{"formula": "ilmenite ZnSnO3", "case": "Cd replacing Sn (Cd_Sn), site fraction 1/8", "xc": "r²SCAN0", "theoretical largest Eg near the Fermi energy [eV]": 2.163, "theoretical occupied-unoccupied gap [eV]": 2.028, "net spin magnetisation per cell [μB]": 2, "maximum local spin moment [μB]": 0.339, "lab value": "undoped ZnSnO3 (R-3): band gap 3.7 eV (powder, optical absorption)"}
{"formula": "Sr2SnPbH12", "sg": "R-3", "xc": "HSE06", "remark": "doubtful: it includes the strain energy of another functional's geometry", "SrPbH6–SrSnH6 mixing energy (R-3 endmembers as reference) [meV atom⁻¹]": 0.879}
{"formula": "MgCdSi2P4", "sg": "I-4", "case": "Bi replacing Cd (Bi_Cd), site fraction 1/4", "xc": "PET-OMat-S (machine-learned potential)", "energy of substitution [eV]": 1.87}
{"formula": "MgScPtAu", "sg": "F-43m", "case": "Ag substituting for Au, 1 in 16", "xc": "r2SCAN", "energy of substitution [eV]": 0.85}
{"formula": "SrAu3Sn2", "sg": "C2/m", "case": "(110) surface, 9.2 Å thick film", "xc": "vdW-DF3-opt1", "remark": "doubtful: it includes the strain energy of another functional's geometry", "E_surf [J/m^2]": 0.77}
{"formula": "Hf2Zr2S5Te3", "case": "P substituting for S (site 3 of 5) in a sheet, 1 in 15", "xc": "HSE06", "remark": "doubtful: it includes the strain energy of another functional's geometry", "energy of substitution [eV]": 2.12}
{"formula": "Hf2GaC", "sg": "R3m", "case": "Sn substituting for Ga, 1 in 7", "xc": "LDA", "remark": "doubtful: it includes the strain energy of another functional's geometry", "energy of substitution [eV]": -0.37}
{"formula": "Ga6PAs5", "sg": "C2", "case": "(100) surface, 17.9 Å film", "xc": "PBEsol", "theoretical band-gap energy [eV]": 0.81}
{"formula": "HfNiGe2", "sg": "Pmn2_1", "xc": "LDA", "density of electronic states g(E) within roughly 0.2 eV on either side of the Fermi level [states/eV per atom]": 0.408}
{"formula": "ScI3", "case": "atomically thin sheet", "xc": "vdW-DF3-opt1", "EA [eV]": 4.24}
{"formula": "Hg4SSe3", "sg": "Pmm2", "case": "neutral Se antisite on the S site (Se_S), 32-atom cell, chemical potentials of the pure elements", "xc": "LDA", "remark": "doubtful: it includes the strain energy of another functional's geometry", "energy of formation [eV]": 0.25}
{"formula": "Tl4ZrTe4", "sg": "C2/m", "case": "Sb replacing Te (Sb_Te) (next to 4 Tl and 2 Zr), site fraction 1/12", "xc": "SCAN+rVV10", "remark": "doubtful", "energy of substitution [eV]": 1.34}
{"formula": "Y5P4S", "case": "(100) film, about 9 Å thick ({310} on the underlying cubic axes)", "xc": "MS1", "electron work function [eV]": 3.24}
{"formula": "TaNb5Cd4", "sg": "Cmmm", "xc": "r2SCAN", "mean interatomic distance between niobium and its 8 nearest neighbouring atoms [Å]": 2.873}
{"formula": "Mn3Al3SiGe2", "sg": "Fmm2", "xc": "TM", "mean atomic volume [Å^3/atom]": 12.4}
{"formula": "melilite-type Ca2CoSi2O7", "case": "Al replacing Co (Al_Co), site fraction 1/4", "xc": "PBEsol+DMFT", "maximum dynamically screened moment of a d shell in the paramagnetic state [μB]": 2.877, "max. instantaneous d moment [μB]": 2.902}
{"formula": "SnMoSe4", "sg": "Cm", "case": "neutral Sn vacancy, 36-atom cell, from the pure elements", "xc": "OFR2", "remark": "doubtful: it includes the strain energy of another functional's geometry", "energy of formation [eV]": 1.39}
{"formula": "Zr4FeGa", "sg": "P4/mcc", "case": "neutral C interstitial, 24-atom cell", "xc": "r2SCAN", "density of electronic states g(E) within roughly 0.4 eV on either side of the Fermi level [states/eV per atom]": 1.025}
{"formula": "CoPt4Cu7", "sg": "P2/m", "xc": "HSE06", "net magnetization [μ_B/atom]": 0.24}
{"formula": "ScInN2", "sg": "R3m", "case": "S replacing N (S_N) (site 2 of 8), site fraction 1/24", "xc": "r²SCAN+D3(BJ)-ATM", "remark": "doubtful: the cell isn't fully relaxed", "energy of substitution [eV]": 0.78}
{"formula": "NaCl-type HfC", "case": "Ru replacing Hf (Ru_Hf), site fraction 1/16", "xc": "optB88-vdW", "remark": "doubtful: it includes the strain energy of another functional's geometry", "energy of substitution [eV]": 4.27}
{"formula": "Mg4Zn2Cd2TeSSe6", "sg": "Cm", "xc": "PET-OMat-S (machine-learned potential)", "bulk modulus B [GPa]": 46}
{"formula": "Na3CoO2", "sg": "P4_2/mnm", "xc": "PBEsol", "maximum local spin moment [μB]": 1.639}
{"formula": "bixbyite In2O3", "sg": "Ia-3", "case": "Mn replacing In (Mn_In) (site 1 of 2), site fraction 1/16", "xc": "PBEsol", "net spin magnetisation per cell [μB]": 3.926, "maximum local spin moment [μB]": 3.335}